Computed values

trigonal ordered PtS0.25Se0.25Te1.5 (No. 156) by LDA (remark: doubtful: it includes the strain energy of another functional's geometry) → formation enthalpy 0.0 eV atom⁻¹
hexagonal ordered W0.5Mo0.5S2 (No. 187) by SevenNet-l3i5 (machine-learned potential) (remark: doubtful: it includes the strain energy of another functional's geometry) → formation enthalpy -0.8 eV atom⁻¹
Cu2Ga2HfSnO8 (Imm2) by r²SCAN → net spin moment 0.0 μ_B/atom
orthorhombic MnSnO4 (No. 65) by MACE-MPA-0 (machine-learned potential) → bulk modulus 165 GPa
orthorhombic ordered Mg0.6Cd0.4O (No. 71), +2% biaxial strain parallel to (001) by PBE0+D3(BJ) → calculated minimum direct band gap 4.100 eV
rhombohedral Li2NiMn3O8 (No. 166), (0001) biaxial strain, ε∥ = +1%, ε⊥ = 0 by HSE (remark: not the ground state) → maximum spin magnetic moment on a single atom 2.721 Bohr magnetons [lab value: unstrained LiNi0.5Mn1.5O4 (cation-ordered cubic spinel, P4332): ordered moment 2.8 μB (for Mn, 5 K, neutron powder diffraction)]
monoclinic FeCoNb2O8 (No. 8) by PBE+U → net spin moment 0.1 μ_B/atom
antifluorite Li2O by PET-MAD-S 1.6 (machine-learned potential) → average volume per atom 8 Å^3/atom [lab value: volume 8.18 Å³/atom (diffraction)]
WMoP2I2 (P-6m2) by rev-vdW-DF2 → DOS within ~0.2 eV of EF 0.793 states/eV per atom
cubic CsW2O6 (No. 227), -3% biaxial strain parallel to (001) by PET-MAD-S 1.6 (machine-learned potential) → E_strain 20.59 meV atom⁻¹, mean biaxial stress (tension positive) -7.746 GPa
cubic Laves phase YAl2 by GGA-PBE → average volume per atom 20 Å^3/atom
InAl4BN6 (P3m1) by PET-OMat-S (machine-learned potential) (remark: without LO-TO splitting) → ω_max(Γ) 1124 cm^-1
hexagonal Sr3ReH7 (No. 194) by GGA-PBEsol → formation enthalpy -0.5 eV atom⁻¹
Ir2Au2Ga3Si3 (Pm) by revPBE → calculated Eg 0.0 eV
8H-ZnS, uniaxial strain ∥ [0001]: +1.5% by LDA → average volume per atom 19 Å^3/atom [lab value: unstrained ZnS (8-layer polytype, P63mc): volume 19.71 Å³/atom (diffraction)]
monoclinic ordered In0.75Ga0.25N (No. 8), -2.4% biaxial strain parallel to (001) by CHGNet 0.3.0 (machine-learned potential) → average volume per atom 15 Å^3/atom
rhombohedral MgMnPCl (No. 160) by r²SCAN (remark: not the ground state) → DOS within ~0.2 eV of EF 0.293 states/eV per atom, average electron speed at the Fermi level 1.979 10⁵ m/s, electron spin polarization in an energy window around EF -58.93 %, maximum spin magnetic moment on a single atom 4.270 Bohr magnetons
monoclinic V6GaAl5 (No. 12) by PET-OMAD-S (machine-learned potential) (remark: doubtful: it relaxed to a cell whose proportions differ from the given one's by over 8%) → bulk modulus 150 GPa
rhombohedral ScInGa2O6 (No. 146), applied [1-100]–[11-20] shear of +4.5% by GGA-PBEsol → me* 0.29 m_e
trigonal ZnSiN2 (No. 156) by PBE+D3(BJ) → hole effective mass (harmonic mean over directions) 0.633 m_e, G_VRH 93.80 GPa, E_VRH 239.8 GPa, elastic stiffness constant C11 313.5 GPa, elastic stiffness constant C12 121.1 GPa
trigonal Mo3CrN4 (No. 164) by GGA-PBEsol → bulk modulus 380 GPa
rhombohedral CaPbSe2 (No. 166) by LDA (remark: without LO-TO splitting) → ω_max(Γ) 207 cm^-1
monoclinic In2GeSiO7 (No. 8), -2% biaxial strain parallel to (001) by PBE+D3 → hole effective mass (harmonic mean over directions) 1.880 m_e
TaWTe4 (P-6m2) by rev-vdW-DF2 → average volume per atom 26 Å^3/atom